## Ba4Cu3Zn in Pmm2, orthorhombic
r²SCAN results
remark: doubtful: it relaxed to a cell whose proportions differ from the given one's by over 8%
volume: 35.5 Å^3/atom

## Ti2Ta5 in I4/mmm, tetragonal
GGA-PBEsol results
volume: 17.3 Å^3/atom

## rock-salt YN in Fm-3m
GGA-PBEsol results
volume: 14.3 Å^3/atom
experiment: volume 14.65 Å³/atom (diffraction)

## GaF3 in R-3c
r²SCAN results
volume: 11.5 Å^3/atom
experiment: volume 11.77 Å³/atom (293 K, diffraction)

## CoPt2Cu4 in Immm, orthorhombic
MACE-MPA-0 (machine-learned potential) results
volume: 13.0 Å^3/atom

## Ti4SnN2O in Amm2
HSE results
volume: 11.8 Å^3/atom

## TaRhCu3Ni in R3m, rhombohedral
GGA-PBEsol results
volume: 12.3 Å^3/atom

## Cs2TlVSe4 in I-42m, tetragonal
GGA-PBEsol results
volume: 34.0 Å^3/atom

## Ta4Mo3WN4 in I4mm, tetragonal
r²SCAN results
volume: 12.4 Å^3/atom

## TlLaIn2Cl6 in R3, rhombohedral
PET-MAD-S 1.6 (machine-learned potential) results
volume: 34.4 Å^3/atom

## MgZrO3 in R3c, rhombohedral
HSE results
volume: 11.4 Å^3/atom

## Ni3Cu in Imm2, orthorhombic
EAM (force field) results
volume: 11.3 Å^3/atom

## V3Cr3Ge2 in R32
MACE-MPA-0 (machine-learned potential) results
volume: 12.7 Å^3/atom

## InAl4AsSb3P in Cm
r²SCAN results
volume: 27.2 Å^3/atom

## Sn4GeS5Se5 in Cm, monoclinic
r2SCAN+D3(BJ) results
volume: 24.0 Å^3/atom

## GeSb2Se4 in Cm, monoclinic
r2SCAN+rVV10 results
volume: 26.0 Å^3/atom

## Ga6Al4AsN3P6 in C2
r²SCAN results
volume: 17.2 Å^3/atom

## Mg2Zn4S5Te in Cm
r²SCAN results
volume: 22.0 Å^3/atom

## FrCuF3 in I4/mcm, tetragonal
r²SCAN results
volume: 17.4 Å^3/atom

## Mg6Y3ScCo4 in Cm, monoclinic
r²SCAN results
volume: 20.9 Å^3/atom

## Tl3Al3Se4Te2 in Cm, monoclinic
rVV10 results
volume: 31.1 Å^3/atom

## Hf7TiMo2Ir6 in C2, monoclinic
GGA-PBEsol results
volume: 16.7 Å^3/atom

## Rb2Be8As5P in P2/m, monoclinic
PET-MAD-S 1.6 (machine-learned potential) results
volume: 17.5 Å^3/atom

## Mg2SnGeN4 in Pc, monoclinic
HSE results
volume: 12.7 Å^3/atom

## LaYAg2O2 in Imma
GGA-PBEsol results
volume: 19.2 Å^3/atom

## Hf4FePt in P4/mcc
r²SCAN results
volume: 19.0 Å^3/atom

## Co4Pt in I4/m
MEAM (force field) results
volume: 12.2 Å^3/atom

## Ba3Al2Sn2 in Immm, orthorhombic
r²SCAN results
volume: 36.1 Å^3/atom
experiment: volume 35.41 Å³/atom (diffraction)

## InGaAl4Sb2As4 in Cm, monoclinic
PET-OMAD-S (machine-learned potential) results
volume: 25.7 Å^3/atom

## BaCaPt2Ga2 in P-3m1, trigonal
SevenNet-l3i5 (machine-learned potential) results
volume: 24.3 Å^3/atom

## BaSnO3 in R-3c, rhombohedral
r²SCAN results
volume: 14.1 Å^3/atom
experiment: BaSnO3 (Pm-3m): volume 13.87 Å³/atom (diffraction)

## LaYO3 in R-3, rhombohedral
DFT-LDA results
volume: 15.3 Å^3/atom